TiTa3V2N6 (space group R32) | DFT (PBEsol) | volume per atom 9.6 Å³/atom
MoPt2-type VPt2 (space group No. 71) | PET-OMAD-S (machine-learned potential) | min. optical phonon freq. at Γ (imag. as negative) 108.2 cm⁻¹
ZnO, -0.5% uniaxial strain parallel to [1-100] | HISS (remark: without LO-TO splitting) | highest optical phonon frequency at Γ 578 cm⁻¹ [lab value: unstrained ZnO (P63mc): highest zone-centre phonon = 551.7 cm⁻¹ (single crystal, 10 K, inelastic neutron scattering)]
SrAg2Te2 (space group No. 139) | DFT-LDA | min. optical phonon freq. at Γ (imag. as negative) 69.30 cm⁻¹
Sc2AsTe (space group R-3m) | DFT (PBEsol) | DOS near EF (about ±0.2 eV) 0.446 states/eV per atom | average electron speed at the Fermi level 4.928 10⁵ m/s | direction-averaged Drude plasma frequency 3.881 eV | in-plane Drude plasma frequency 4.345 eV | c-axis Drude plasma frequency 2.726 eV | mean ρ0 × λ over crystal directions 17.54 10⁻¹⁶ Ω m²
Ti2CN4 (space group No. 164) | PET-MAD-S 1.6 (machine-learned potential) | bulk modulus B 181 GPa
Zn5S2Se2Te (space group R3m), +3% biaxial strain in the (10-10) plane | Stillinger-Weber (force field) | min. optical phonon freq. at Γ (imag. as negative) 45.57 cm⁻¹
Sr2Pd2Ag (space group No. 71) | MACE-MPA-0 (machine-learned potential) | arithmetic mean of the Voigt and Reuss shear moduli 21.46 GPa | Young's modulus E in the Hill approximation 56.08 GPa | Poisson's ratio (Voigt–Reuss–Hill average) 0.307 | longitudinal sound velocity vl (polycrystalline) 3.439 km s⁻¹ | polycrystalline shear wave velocity 1.815 km s⁻¹ | Debye temperature from elastic constants 205.8 K
Ag2NaLiZn2Se4 (space group No. 21) | vdW-DF2 | E_form -0.59 eV per atom
TiNiCuAl (space group No. 187) | vdW-DF3-opt1 | volume per atom 13.3 Å³/atom
Al2In3P4Sb (space group No. 160) | SevenNet-l3i5 (machine-learned potential) | c44 22.19 GPa | Poisson's ratio (Voigt–Reuss–Hill average) 0.292 | HV (empirical estimate) 4.232 GPa | longitudinal sound velocity vl (polycrystalline) 4.803 km s⁻¹ | polycrystalline shear wave velocity 2.604 km s⁻¹ | Debye temperature from elastic constants 292.5 K
MgLu2CoO6 (space group R-3) | PBEsol+SOC | theoretical Eg 0.00 eV
GdSH (space group No. 194) | DFT (PBEsol) | min. optical phonon freq. at Γ (imag. as negative) 98.05 cm⁻¹
Nb2Co2GaSb (space group No. 122) | DFT (PBEsol) | E_form -0.44 eV per atom
GaAlNAs (space group No. 160), +2.4% shear, axes [0001] and [11-20] | r2SCAN meta-GGA (remark: doubtful) | e-ph coupling constant 0.241 | electron mean free path at 300 K 12.46 nm
CdCN2 (space group No. 166) | DFT (PBEsol) | volume per atom 13.0 Å³/atom [lab value: volume = 13.10 Å³/atom (diffraction)]
Ti2Sn (space group P63/mmc) | DFT (PBEsol) (remark: without LO-TO splitting) | highest optical phonon frequency at Γ 287 cm⁻¹
ScIrCoGa (space group No. 216) | HSE06 hybrid DFT | DOS near EF (about ±0.2 eV) 0.088 states/eV per atom | arithmetic mean of the Voigt and Reuss shear moduli 110.4 GPa | Young's modulus E in the Hill approximation 276.7 GPa | c11 310.0 GPa | c12 125.7 GPa | c44 124.5 GPa
Zr3SSeTe4 (space group P3m1), +1% biaxial strain in the (0001) plane | rVV10 | DOS near EF (about ±0.2 eV) 0.218 states/eV per atom | strain energy 1.595 meV atom⁻¹ | mean in-plane stress σ∥ (positive = tensile) 0.818 GPa
Ti2WCu6 (space group No. 191) | MS2 | DOS near EF (about ±0.2 eV) 0.369 states/eV per atom
Ti2V (space group No. 63) | HSE06 hybrid DFT | E_form 0.12 eV per atom
YSbOS2 (space group No. 129) | DFT-LDA (remark: doubtful: it includes the strain energy of another functional's geometry) | E_form -1.91 eV per atom
SiP (space group R3m), at 2 GPa | rev-vdW-DF2 | volume per atom 19.4 Å³/atom [lab value: SiP (Cmc21) at ambient pressure: volume = 20.64 Å³/atom (293 K, diffraction)]
V3Zn6Al2Ga (space group C2/m) | r2SCAN meta-GGA | min. optical phonon freq. at Γ (imag. as negative) 122.5 cm⁻¹